DFT results

K2MoOCl5 (I4mm), -2% uniaxial strain along [100]
functional: SevenNet-l3i5+D3(BJ) (machine-learned potential)
volume: 25.6 Å3/atom
measured: unstrained K2MoOCl5 (Pnma): volume = 25.21 Å³/atom (diffraction)

CaMgFeGa2 (P4/mmm)
functional: PBEsol
remark: not the ground state; doubtful
volume: 19.7 Å3/atom

Al3Au5 (Cmmm)
functional: r2SCAN
volume: 16.4 Å3/atom

GaMgPt (P6_3/mmc)
functional: SCAN+rVV10
volume: 15.7 Å3/atom

Hf4In3Zn (I4/mmm)
functional: r2SCAN
volume: 20.4 Å3/atom

TiMo2Al2 (P4/mbm), -3.6% biaxial strain in the (110) plane
functional: HSE06
volume: 14.5 Å3/atom

Pb2Sc6SnZn6 (C2/m), at p = 3 GPa
functional: r2SCAN
volume: 19.0 Å3/atom

Pu5Si3 (I4/mcm)
functional: PBEsol
volume: 21.1 Å3/atom
measured: volume = 22.16 Å³/atom (diffraction)